Computed values

Calculations on intermetallic MgYPdAg in F-43m with MS2 yield a mean atomic volume of 19.8 Å3/atom.
With LDA, we obtain for Mg2SiGeAs4 in I-4 an electron effective mass of 0.50 m_e.
With rev-vdW-DF2, we obtain for AlGa₂BSb₄ in P3m1 (-2% biaxial strain parallel to (0001)) a theoretical band gap Eg of 0.00 eV.
When CdCO3 (calcite structure, R-3c) is measured, the bulk modulus is 97 GPa (powder, 300 K, high-pressure energy-dispersive XRD). With r2SCAN, we obtain for otavite (CdCO₃) (at 1.5 GPa) a bulk modulus B of 114 GPa.
With HSE06+BSE, we obtain for Zr₂CN₄ in P-3m1 an EB of the lowest-lying direct exciton of 0.290 eV and a refractive index at λ = 589 nm from the Bethe–Salpeter equation of 2.679.
Calculations on Zr4Te3Se in I4mm with r2SCAN+D3(BJ) yield a D(E) averaged from about 0.4 eV below to about 0.4 eV above EF of 0.529 states/eV per atom, a highest zone-center phonon frequency of the computed cell of 212.4 1/cm and an enthalpy of mixing ΔH_mix from the P4/nmm end members ZrTe and ZrSe of 17.02 meV atom⁻¹.
With r2SCAN+D4, we obtain for gallium aluminum antimonide (Ga₆AlSb₇) in R3m (remark: doubtful: it includes the strain energy of another functional's geometry) a heat of formation of -0.22 eV/atom.
Calculations on Pd4Ni in I4/mmm (+2% uniaxial strain along [110], other dimensions held) with r2SCAN-L yield a net magnetic moment μ of 0.43 μB/atom.
Calculations on titanium vanadium chromium nitride (Ti₃VCr₂N₆) in C2/m with PBEsol (remark: doubtful) yield a mean atomic volume of 8.8 Å3/atom.
With PBEsol, we obtain for CaAl2B2O7 in R32 (at 2 GPa) (remark: without LO-TO splitting) an ω_max(Γ) of 1287 1/cm.
With HSE06, we obtain for intermetallic IrCuAl₂ in P-6m2 a mean atomic volume of 14.0 Å3/atom.
Calculations on Ca2Al3InO8 in Pm with r2SCAN yield a highest zone-center phonon frequency of the computed cell of 753.9 1/cm and an enthalpy of mixing ΔH_mix from the P21/m end members CaAl₂O₄ and CaIn₂O₄ of 51.26 meV atom⁻¹.
Calculations on Ca₄AsS₂Cl in I4/mmm with r2SCAN (remark: doubtful) yield an electron effective mass of 0.43 m_e.
Calculations on intermetallic Ta₄NbW in C2/m (+1.6% biaxial strain parallel to (010)) with HSE06 yield a D(E) averaged from about 0.2 eV below to about 0.2 eV above EF of 0.925 states/eV per atom, an E(ε) − E(0) of 9.485 meV atom⁻¹ and an avg. in-plane stress (+ = tension) of 4.924 GPa.
In the lab, Mo3Ir (Pm-3n) shows a band gap of 0 eV (a metal, no gap). Calculations on intermetallic Mo₃Ir in P2/m with r2SCAN yield a theoretical band gap Eg of 0.00 eV.
With PBEsol, we obtain for palladium nickel germanide (Pd₂NiGe₄) in R-3m a mean atomic volume of 16.2 Å3/atom.
Calculations on IrN2 in P21/c (-1.2% biaxial strain in the (010) plane) with r2SCAN+D3(BJ)-ATM yield a mean atomic volume of 8.9 Å3/atom.
As measured, NiSi (Pnma) has a volume of 12.09 Å³/atom (diffraction). Calculations on nickel silicide (NiSi) in Immm with PBEsol yield a mean atomic volume of 12.2 Å3/atom.
Calculations on ordered Sr₀.₅Ca₀.₅Te₃ in P-4 with AM05 yield a mean atomic volume of 31.1 Å3/atom.
Calculations on yttrium scandium indium nitride (Y₂ScInN₄) in Cmmm (at 7.5 GPa) with PET-MAD-S 1.6 (machine-learned potential) yield a mean atomic volume of 12.9 Å3/atom.
Calculations on Y2ScAlN4 in Pmmm with M06-SX yield a theoretical band gap Eg of 1.74 eV.
With r2SCAN+rVV10, we obtain for Be₄HgSSe₄ in R3m an electron effective mass of 0.31 m_e.
Calculations on zirconium hafnium niobium nitride (ZrHfNbN₃) in P3m1 (-0.75% biaxial strain parallel to (0001)) with PBEsol (remark: without LO-TO splitting) yield an ω_max(Γ) of 551 1/cm.
Calculations on H₄SnNBr₃ in R3 with HSE06 yield an a of 7.789 Å, a c lattice constant of 12.16 Å, a calculated density of 2.935 g/cm^3 and an average nearest-neighbor distance of 1.679 Å.